[PET-OMat-S (machine-learned potential)] Ga5YN6 (Cm): bulk modulus B0 = 147 GPa
[DFT (PBE)] wurtzite GaP (P63mc): polycrystalline shear wave velocity = 3.551 km s⁻¹, elastic Debye temperature θD = 425.3 K [expt.: GaP (F-43m): transverse speed of sound = 3.75 km/s; GaP (zincblende, F-43m): Debye temperature = 450 K]
[optB88-vdW] AuInBr4 (P3m1): mean density of states in a window of roughly ±0.2 eV centred on EF = 1.108 states/eV per atom
[DFT (PBEsol)] Ba2PbWO6 (I4/m): minimum optical phonon frequency ω_min at the Γ point (imaginary modes negative) = -53.44 cm^-1
[DFT (r2SCAN)] RbAu4Ga6 (P-6m2): enthalpy of formation = -0.24 eV/atom
[DFT (PBEsol)] ReMoTe4, ultrathin sheet: mean density of states in a window of roughly ±0.2 eV centred on EF = 0.365 states/eV per atom
[PBE+D3(BJ)] CuPt-ordered InGaSb2 (R3m), -1.6% biaxial strain in the (0001) plane: volume per atom = 31.6 A^3/atom
[MEAM (force field)] SiC3 (R3m), +0.75% biaxial strain in the (0001) plane: strain energy per atom = 1.613 meV per atom, mean biaxial stress (tension positive) = 4.682 GPa
[DFT (PBEsol)] Sr3CoIrO6 (R-3c), +4.5% biaxial strain in the (0001) plane, other dimensions held: magnetic moment per atom = 0.36 μB/atom
[PBE+D3(BJ)] NaLi2F3 (Immm): electron effective mass m* = 0.72 m_e
[PET-MAD-S 1.6 (machine-learned potential)] NaAlSi (P4/nmm), -0.75% uniaxial strain along [001]: volume per atom = 20.5 A^3/atom [expt.: unstrained NaAlSi (P4/nmm): volume = 21.03 Å³/atom (diffraction)]
[DFT (PBE)] In8Sb5As3 (Pm): average distance from the Sb site to its 4 nearest neighbors = 2.857 angstrom